First-principles data

According to DFT (r2SCAN), PbTi2SnO6 [#123] (remark: doubtful: it includes the strain energy of another functional's geometry) has a formation energy per atom of -2.43 eV/atom.

According to revPBE+D3(BJ), SiAl6 [#12] (on the lattice of GaAl6) (remark: doubtful: the k-mesh, or the interpolation on it, may be too coarse) has a near-Fermi-level density of states (DOS, window half-width ≈ 0.2 eV) of 0.397 states/eV per atom.

According to PET-OMat-S (machine-learned potential), ordered NbAs0.5P0.5 [#44] has an average volume per atom of 17.0 Å^3/atom.

At the DFT (LDA) level, TlSe-type thallium indium ditelluride (-1% biaxial strain in the (110) plane) shows a lattice parameter along the a axis of 8.267 Å, a c lattice constant of 6.967 Å, a density of 8.014 g/cm³, a mean nearest-neighbor separation of 2.966 Å, a distance from tellurium to the closest atom in its first coordination shell of 2.798 Å and a longest center-to-vertex distance in the Te coordination polyhedron of 2.803 Å. When unstrained TlInTe2 (I4/mcm) is measured, a = 8.478, c = 7.186 Å (diffraction).

At the DFT (LDA) level, a two-dimensional structure of tin monosulfide (-1.5% biaxial strain in its plane) shows a lowest zone-centre optic mode frequency (negative when imaginary) of 38.44 1/cm.

At the CHGNet 0.3.0 (machine-learned potential) level, Ta2GeTe [#44] (remark: doubtful: it relaxed to a cell whose proportions differ from the given one's by over 8%) shows an average volume per atom of 20.6 Å^3/atom.

At the DFT (LDA) level, GeSc2Se4 [#119] (remark: doubtful: the gap is so narrow that the bands may be inverted) shows a CBM effective mass of 0.38 m₀.

At the DFT-PBEsol level, Ba2CoNiSe4 [#99] shows an average volume per atom of 23.4 Å^3/atom.